Calculated properties

We ran DFT-LDA on SnMoS4 (P-6m2) (at the lattice parameters of TiMoS4) and found that its DOS within ~0.2 eV of E_F is 0.201 states/eV per atom. We ran optB86b-vdW on NbVO4 (Cmmm) (+2.25% biaxial strain in the (001) plane) (remark: not the ground state; doubtful) and found that its DOS within ~0.4 eV of E_F is 0.680 states/eV per atom. When ScBPAs (R3m) is calculated with GGA-PBEsol (remark: doubtful: the gap is so narrow that the bands may be inverted), the electron effective mass m* is 0.49 m_0. When tetragonal lead titanium oxide (P4mm) (+1.6% strain along [001], no Poisson relaxation) is calculated with GW (G₀W₀@PBE), the calculated E_g (direct) is 4.371 eV. When In2GaAlO6 (P-6m2) is calculated with GGA-PBE (remark: without LO-TO splitting), the ω_max(Γ) is 694 cm^-1. We ran PET-OMat-S (machine-learned potential) on InAlSb2 (P3m1) (at the lattice parameters of GaAlSb2) and found that its frequency of the lowest Γ-point optical mode (negative values denote imaginary frequencies) is 18.89 cm^-1. We ran DFT-LDA on PbZnO2 (P4mm) and found that its calculated energy gap is 1.41 eV. We ran HSE06@PBE on MgAl2SnO6 (R32) (at 12 GPa) and found that its calculated energy gap is 3.49 eV. When Al3As2Sb (P3m1) (+1.5% [11-20]/[1-100] shear strain) is calculated with GGA-PBEsol, the hole effective mass (harmonic mean over directions) is 0.230 m_0, the ΔE vs. the undeformed cell is 0.670 meV per atom and the σ_shear is 0.572 GPa. We ran PET-OMAD-S (machine-learned potential) on LiCuIn2Se4 (I-4) (remark: without LO-TO splitting) and found that its ω_max(Γ) is 363 cm^-1. When B2 PtAl is calculated with PW91, the DOS within ~0.2 eV of E_F is 0.332 states/eV per atom and the ⟨v_F⟩ is 10.20 10⁵ m/s. When FeIr3 (Pm-3m) is calculated with revPBE (remark: not the ground state), the bulk elastic modulus is 274 GPa. We ran PW91 on HfVN2 (P-6m2) ((0001) in-plane biaxial strain of -1.2%) and found that its DOS within ~0.2 eV of E_F is 0.390 states/eV per atom and its ⟨v_F⟩ is 3.393 10⁵ m/s. We ran PET-OMAD-S (machine-learned potential) on ZrNb5N6 (Cmmm) and found that its formation energy is -1.31 eV per atom. When InBN2 (P-4m2) (+1.5% axial strain in the [110] direction) is calculated with PET-MAD-S 1.6 (machine-learned potential), the frequency of the lowest Γ-point optical mode (negative values denote imaginary frequencies) is 241.9 cm^-1. We ran r²SCAN on Sn3Ge2C (P3m1) ((0001) in-plane biaxial strain of -3.6%) and found that its DOS within ~0.2 eV of E_F is 0.274 states/eV per atom. When AlSiGeTaO8 (I-4m2) ((001) in-plane biaxial strain of +1%) is calculated with GLLB-SC, the calculated energy gap is 6.37 eV. We ran DFT-LDA on Hg2SeS (P-4m2) ((100) in-plane biaxial strain of -2.4%) (remark: without LO-TO splitting) and found that its ω_max(Γ) is 251 cm^-1. When Sr2HfTiO6 (P4/mmm) ((001) in-plane biaxial strain of -2%) is calculated with GGA-PBEsol, the atomic volume is 12.4 A^3/atom. When Sr (Im-3m) is calculated with WC, the atomic volume is 49.1 A^3/atom. When Sr (Fm-3m) is measured, the volume is 56.32 Å³/atom (diffraction). When Ca2In2O5 (C2/c) is calculated with DFT-LDA, the calculated E_g (direct) is 1.042 eV. We ran vdW-DF2 on GaAlN2 (P3m1) ((0001) in-plane biaxial strain of -3%) and found that its hole effective mass (harmonic mean over directions) is 0.664 m_0. When cristobalite-type boron orthophosphate ((001) in-plane biaxial strain of -3%) is calculated with PET-OMat-S (machine-learned potential), the atomic volume is 10.5 A^3/atom. In the lab, unstrained BPO4 (I-4) shows a volume of 10.38 Å³/atom (diffraction). When TaNbO5 (C2/m) (6 GPa) is calculated with GGA-PBEsol, the atomic volume is 13.4 A^3/atom. We ran PBE+D3(BJ) on Sb2Se2Te (R-3m) (-1.5% uniaxial strain along [1-100], other dimensions held) and found that its frequency of the lowest Γ-point optical mode (negative values denote imaginary frequencies) is 58.78 cm^-1. We ran GGA-PBEsol on TiTa2NbC4 (R3m) ((0001) in-plane biaxial strain of -2%) and found that its strain along the (0001) plane normal is 1.377 %. When stannite Cu2CdSiTe4 (I-42m) is calculated with MACE-MPA-0 (machine-learned potential), the atomic volume is 29.1 A^3/atom. We ran optB88-vdW on NaLiO (P6_3/mmc) and found that its hole effective mass (harmonic mean over directions) is 1.464 m_0. When Li3Zn (Fm-3m) (at the lattice parameters of Li3Au) is calculated with PET-OMat-S (machine-learned potential), the bulk elastic modulus is 27 GPa. When GaAlAsSb (R3m) (under biaxial strain of +2% in the (0001) plane, other dimensions fixed) is calculated with GGA-PBE, the ΔE vs. the undeformed cell is 7.887 meV per atom and the average in-plane stress (σ_xx + σ_yy)/2 (tensile > 0) is 2.311 GPa. When Li2Pd3SC8 (R-3m) is calculated with MACE-MPA-0 (machine-learned potential) (remark: doubtful: it relaxed to a cell whose proportions differ from the given one's by over 8%), the frequency of the lowest Γ-point optical mode (negative values denote imaginary frequencies) is -297.7 cm^-1. We ran DFT-LDA on Pb4GeSn3 (P2) (+2% uniaxial strain along [001]) and found that its atomic volume is 33.8 A^3/atom.